Simulation summary

Compound, Symmetry, System, experimental value, Method, Remark, Result
MoTaC2, "P-3m1, #164", -, -, GGA-PBEsol, -, crystal density 11.50 g/cm³; average nearest-neighbor distance 2.216 Å; a-axis length 2.976 Å; c 5.668 Å; mean Ta-site bond distance (CN = 6) 2.250 Å
Mo2GeSi3, "P4mm, #99", -, -, GGA-PBEsol, -, V/N 14 Å^3/atom
α-GeTe, -, +2% (0001) biaxial strain, -, r²SCAN, -, out-of-plane strain ε⊥ for the (0001) orientation -2.002 %
TiWMoAl, "F-43m, #216", -, -, GGA-PBEsol, doubtful, λe-ph 1.014; electron mean free path λ (300 K) 1.359 nm
delafossite CuInO2, -, -, -, GGA-PBEsol, -, second-order elastic constant C33 342.4 GPa; second-order elastic constant C44 17.99 GPa; Poisson's ratio (Voigt–Reuss–Hill average) 0.374; polycrystalline longitudinal elastic wave velocity vl 5.363 km/s; vt (polycrystal) 2.407 km/s; Debye characteristic temperature from elastic data 338.8 K
zinc-blende ZnSe, F-43m, +1% biaxial strain in the (111) plane, unstrained ZnSe (F-43m): volume = 22.55 Å³/atom (diffraction), GGA-PBEsol, -, V/N 23 Å^3/atom
cubic TiC, -, -, -, GGA-PBEsol, -, average DOS within approximately ±0.4 eV of the Fermi level 0.163 states/eV per atom; Drude plasma energy ħω_p averaged over directions 3.583 eV; ⟨ρλ⟩ (orientational average) 23.62 10⁻¹⁶ Ω m²
RuCuTi2, "P4/mmm, #123", -, -, GGA-PBEsol, -, second-order elastic constant C13 144.1 GPa; second-order elastic constant C33 219.9 GPa; second-order elastic constant C44 70.84 GPa; Drude plasma energy ħω_p averaged over directions 4.296 eV; intraband plasma energy for polarisation parallel to the basal plane 4.159 eV; intraband plasma frequency ωp (E ∥ c) 4.557 eV